Computed values

zinc blende BeTe / DFT (PBEsol) / ρ_calc: 5.133 g/cm^3 / average distance from each atom to its closest neighbor: 2.430 Å / lattice parameter along the a axis: 5.612 Å / mean distance d_avg of the 4 nearest atoms from the Te site: 2.430 Å; vs expt.: density 5.09 g/cm³ (zincblende, calculated (X-ray) density), a = 5.627 Å (zincblende)
layered LiNiO₂ (R3̄m, no. 166) / DFT (PBEsol) / ρ_calc: 4.914 g/cm^3 / average distance from each atom to its closest neighbor: 1.984 Å / lattice parameter along the a axis: 2.858 Å / unit-cell edge length c: 14.00 Å / mean distance d_avg of the 6 nearest atoms from the Ni site: 1.945 Å; vs expt.: density 4.8 g/cm³, a = 2.88, c = 14.2 Å (rhombohedral, hexagonal axes)
Cu3Ni (Pm-3m) / DFT (PBEsol) / ρ_calc: 9.364 g/cm^3 / average distance from each atom to its closest neighbor: 2.500 Å / lattice parameter along the a axis: 3.536 Å / mean distance d_avg of the 12 nearest atoms from the Cu site: 2.500 Å
CsCl-type LiAu (Pm3̄m, no. 221) / DFT (PBEsol) / ρ_calc: 11.80 g/cm^3 / average distance from each atom to its closest neighbor: 2.651 Å / lattice parameter along the a axis: 3.061 Å / mean distance d_avg of the 8 nearest atoms from the Li site: 2.651 Å